compound & symmetry & method & volume per atom [Å^3/atom] & experiment \\
\hline
RhPd6Pt12 & R-3 & DFT (r2SCAN) & 15.1 & - \\
Pd9Cu2Te & P4/mmm & DFT (r2SCAN) & 15.0 & - \\
Ag3Sc3TiTe8 & R-3m & r2SCAN+rVV10 & 27.5 & - \\
tetragonal NiGe4 & P4/mmm & r2SCAN+rVV10 & 16.9 & - \\
triclinic LiC2HO4·H2O & P1 & DFT (r2SCAN) & 9.1 & - \\
rhombohedral AuRhF6 & R-3 & DFT (r2SCAN) & 13.0 & - \\
trigonal Cs3Ag2CuF9 & P-3m1 & DFT (r2SCAN) & 16.5 & - \\
Mn2RhSe4 & Cm & DFT (r2SCAN) & 20.1 & - \\
monoclinic Sr2CaSnS4 & P2/m & r2SCAN+rVV10 & 25.6 & - \\
monoclinic Ba3Sr6Ag & P21/m & DFT (r2SCAN) & 54.3 & - \\
trigonal Cr5Se6 & P-31c & DFT (r2SCAN) & 19.8 & - \\
orthorhombic Na2S2O6·2H2O & Pnma & DFT (r2SCAN) & 11.3 & - \\
trigonal Ti10Sn6Si & P-31m & DFT (r2SCAN) & 18.5 & - \\
trigonal CuAsTeO6 & P-31c & DFT (r2SCAN) & 11.3 & - \\
hexagonal HfNi3Ga2 & P63/mmc & DFT (r2SCAN) & 13.4 & - \\
high-temperature cubic potassium perchlorate & - & DFT (r2SCAN) & 17.3 & volume 17.37 Å³/atom (diffraction) \\
monoclinic MnPd8Zn2 & C2/m & DFT (r2SCAN) & 14.6 & - \\
YU2N2S3 & I4/mmm & DFT (r2SCAN) & 19.2 & - \\
hexagonal CaPd2Cu3 & P6/mmm & DFT (r2SCAN) & 15.9 & - \\
orthorhombic Li2AgTiF8 & Cmmm & DFT (r2SCAN) & 11.7 & - \\
monoclinic Na2NdDyS4 & P2/m & DFT (r2SCAN) & 23.5 & - \\
rhombohedral Y2CoRu3 & R-3m & DFT (r2SCAN) & 17.1 & - \\
orthorhombic YGa6Al5 & Cmmm & DFT (r2SCAN) & 17.6 & - \\
monoclinic Mn3O2F6 & Pc & r2SCAN+U & 11.4 & - \\